formula  symmetry  case  method  remark  result  observed
MnFe8Ru3Pd4  P4mm  -  PBEsol+SOC  doubtful  N(E) within ~0.4 eV of EF 1.091 states/eV per atom; highest spin moment of any atom 2.811 μ_B; largest orbital moment magnitude on any atom 0.069 μ_B  -
InAl3As2P2  P3m1  -  DD-PBE0  -  calculated electronic band gap 2.12 eV  -
C4H5NO4Se  P-1  -  rVV10  -  volume 10.5 Å³ per atom  -
CrTe2  Pnnm  under biaxial strain of -0.5% in the (001) plane  HSE06  not the ground state  magnetic moment per atom 0.00 μB per atom  unstrained CrTe2 (P-3m1): saturation moment per atom = 0.5667 μB
TiSOCl6  P-1  -1% biaxial strain in the (001) plane  r2SCAN+D3(BJ)  -  lattice parameter a 6.088 Å; lattice constant b 7.567 Å; lattice constant c 10.80 Å; crystallographic density Dx 2.368 g/cm3; avg. NN distance rNN 2.034 Å; d_min(S–first shell) 1.460 Å  TiSOCl6 (P-1): a = 6.179, b = 7.675, c = 10.714 Å (140 K, X-ray diffraction, on the paper's own axes)
LaPt4CuGa2  R-3m  -  PET-OMat-S (machine-learned potential)  -  formation enthalpy -0.72 eV/atom  -
Fe5Ga  P4/mmm  -  PET-OMat-S (machine-learned potential)  -  G_VRH 58.13 GPa; E_VRH 150.6 GPa; elastic tensor component C11 147.3 GPa; elastic tensor component C12 100.0 GPa; elastic tensor component C13 108.0 GPa; elastic tensor component C33 189.1 GPa  -
LiAlHf2O6  Pmm2  at the lattice parameters of LiAlTi2O6  revTPSS  -  calculated electronic band gap 2.89 eV  -
RbK2Cu3Bi2  R-3m  -  PET-MAD-S 1.6 (machine-learned potential)  -  volume 30.1 Å³ per atom  -
LaMgPS  R-3m  -  PBEsol  -  bulk modulus B0 65 GPa  -
MgZn2InGaO6  Pm  -  mBJ  -  calculated Eg^dir 2.386 eV  -
Hf2NbSb  Ama2  at the lattice parameters of Ti2NbSb  r²SCAN  -  N(E) within ~0.2 eV of EF 0.990 states/eV per atom  -